compound & space group & case & functional & remark & result & expt. \\
\hline
LiMnAs & P4/nmm & - & DFT-PBEsol & - & largest local spin magnetic moment μ_spin 2.931 μB & ordered moment 3.72 μB (for Mn, at 1.6 K, by neutron diffraction, on a powder) \\
Cs2CdHgCl6 & Fm-3m & - & DFT-PBE & - & crystal density 4.249 g/cm³; average nearest-neighbor distance ⟨d_NN⟩ 2.892 Å; lattice parameter a 10.73 Å; average of the 2 shortest interatomic distances from the Cl site 2.684 Å & - \\
Ca2OsGaO6 & Fm-3m & - & DFT-PBEsol & not the ground state & atomic volume 11 A^3/atom & - \\
NiO & Fm-3m & under biaxial strain of +1.6% in the (110) plane, other dimensions fixed & DFT (LDA) & not the ground state & calculated E_g 0.0 eV & unstrained NiO (Fm-3m): band gap 4.2 eV (probably from optical gap) \\
ε-Bi2O3 & - & - & HSE06@PBE & - & calculated direct band gap 3.323 eV & Bi2O3 (β, tetragonal, P-421c): band gap 2.58 eV \\
ThCr2B6 & Immm & - & DFT-PBEsol & - & heat of formation -0.6 eV per atom & - \\
CoZnSi2As2 & R3m & - & DFT-PBE & - & electronic density of states near the Fermi level (within about 0.2 eV) 0.458 states/eV per atom & - \\
Cd3ZnTe2Se2 & Amm2 & - & DFT (r2SCAN) & - & effective mass of electrons 0.10 m0 & - \\
Mn2P & P-62m & spin-unpolarized & DFT (r2SCAN) & - & atomic volume 11 A^3/atom & Mn2P (P-62m): volume 12.26 Å³/atom (diffraction) \\
Ti2Co2GeSi & P-6 & uniaxial strain ∥ [0001]: +3% & SCAN & - & electronic density of states near the Fermi level (within about 0.4 eV) 0.645 states/eV per atom & - \\
Cs2CdNiF6 & P4/mmm & - & DFT (r2SCAN) & - & largest local spin magnetic moment μ_spin 1.750 μB & - \\
HfSi5N8 & Pm & - & DFT-PBEsol & - & effective mass of electrons 0.91 m0 & - \\